compound; symmetry; case; method; remark; magnetic moment [μB/atom]; measured
TaNiCo4; F-43m; -; DFT (PBEsol); -; 0.64; -
Heusler Co2FeSi; -; (001) in-plane biaxial strain of +2.25%, no out-of-plane cell relaxation; DFT (PBEsol); -; 1.35; unstrained Co2FeSi (full Heusler L21, Fm-3m): saturation moment per atom 1.488 μB
Na2MoBr6; R-3; -; HISS; -; 0.22; -
BaCoAsO6; P312; -; HSE06 hybrid DFT; -; 0.22; -
NiAlF6; C2/m; -; DFT-LDA; -; 0.12; -
TaMn2Ga; P4/mmm; -; r²SCAN+rVV10; -; 0.75; -
FrOsF6; R-3m; -2% (10-10) biaxial strain; optB86b-vdW+SOC; -; 0.35; -
L10 manganese aluminum; -; +1% strain along [100], no Poisson relaxation; DFT (PBEsol); -; 1.14; -
NiCo4Pd; P2/m; -; PBEsol+SOC; -; 1.27; -
Cr2InB; P63/mmc; lattice parameters set to Cr2AlB values; r2SCAN meta-GGA; -; 0.30; -
double perovskite LiLa2RuO6; -; -; HISS; not the ground state; 0.30; -
HfCrPt4; Pmmm; lattice parameters set to HfMoPt4 values; rev-vdW-DF2; -; 0.35; -
Na3MnH6; R-3; -3.6% (11-20) biaxial strain; AM05; -; 0.20; -
AuCrO2; R-3m; lattice parameters set to AuNiO2 values; HSE06 hybrid DFT; -; 0.75; -
HfW2TiO8; Imm2; lattice parameters set to HfZr2TiO8 values; HSE06 hybrid DFT; -; 0.00; -
CsNdS2; P63/mmc; at 1 GPa; PBEsol+SOC; -; 0.74; -
Co4CuAgAl2; Cmmm; (001) in-plane biaxial strain of +4.5%, no out-of-plane cell relaxation; mBEEF; -; 0.78; -
WHfVO6; P312; -; HISS; not the ground state; 0.33; -
MnPd2; C2/m; -; BLYP; not the ground state; 1.51; -
Zn2Mn2S3Te; Pm; -; DFT-LDA; -; 0.02; -
K2TiRuF6; Fm-3m; -; r²SCAN+D3(BJ)-ATM; doubtful; 0.20; -
CrAg8; I4/mmm; -; HSEsol; -; 0.51; -
KBaTi2O6; Fm-3m; -; PBEsol+SOC; -; 0.01; -
FeAu3; Pmmn; -; HSE06 hybrid DFT; -; 0.90; FeAu3 (alloy, Fm-3m): saturation moment per atom 0.725 μB